Lattice constant a: theory against experiment

### CeAlGe (I41md)
| source | value | notes |
|---|---|---|
| GGA-PBEsol | 4.193 Å | calculated |
| lab | 4.292 Å | LaPtSi-type tetragonal, single crystal, 250 K, single-crystal x-ray diffraction |
| lab | 4.285 Å | powder X-ray diffraction |
| lab | 4.29 Å | body-centred tetragonal, powder X-ray diffraction |

### MgTb4Ni (F-43m)
| source | value | notes |
|---|---|---|
| GGA-PBE | 13.64 Å | calculated |
| lab | 13.621 Å | X-ray diffraction |

### scheelite-type NaIO4
| source | value | notes |
|---|---|---|
| HSE | 5.378 Å | calculated |
| HSE06+D3 | 5.267 Å | calculated |
| PBE+D3 | 5.343 Å | calculated |
| GGA-PBEsol | 5.34 Å | calculated |
| r²SCAN | 5.316 Å | calculated |
| DFT-LDA | 5.204 Å | calculated |
| r2SCAN+D4 | 5.283 Å | calculated |
| GGA-PBE | 5.433 Å | calculated |
| lab | 5.331 Å | tetragonal |
| lab | 5.32 Å | scheelite type |
| lab | 5.33 Å | H0_4 type |
| lab | 5.337 Å | diffraction |

### elpasolite Cs2KScCl6
| source | value | notes |
|---|---|---|
| HSE | 11.01 Å | calculated |
| GGA-PBE | 11.07 Å | calculated |
| r²SCAN | 10.92 Å | calculated |
| GGA-PBEsol | 10.82 Å | calculated |
| lab | 10.88 Å | elpasolite (cubic K2NaAlF6 type), powder X-ray diffraction |
| lab | 10.873 Å | elpasolite |

### Cs2MoTlF6 (Fm-3m)
| source | value | notes |
|---|---|---|
| GGA-PBE | 9.562 Å | calculated |
| r²SCAN | 9.402 Å | calculated |
| lab | 9.39 Å | powder, X-ray diffraction |
| lab | 9.393 Å | diffraction |

### D019 ZrNi3 (P63/mmc)
| source | value | notes |
|---|---|---|
| r²SCAN | 5.265 Å | calculated |
| GGA-PBEsol | 5.236 Å | calculated |
| lab | 5.327 Å | Ni3Sn type, powder, X-ray diffraction |
| lab | 5.309 Å | X-ray diffraction |

### Sc (Fm-3m)
| source | value | notes |
|---|---|---|
| GGA-PBEsol | 4.552 Å | calculated |
| r²SCAN | 4.648 Å | calculated |
| GGA-PBE | 4.617 Å | calculated |
| lab | 4.541 Å | diffraction |

### C15 TaBe2
| source | value | notes |
|---|---|---|
| GGA-PBEsol | 6.473 Å | calculated |
| r²SCAN | 6.508 Å | calculated |
| lab | 6.507 Å | C15 |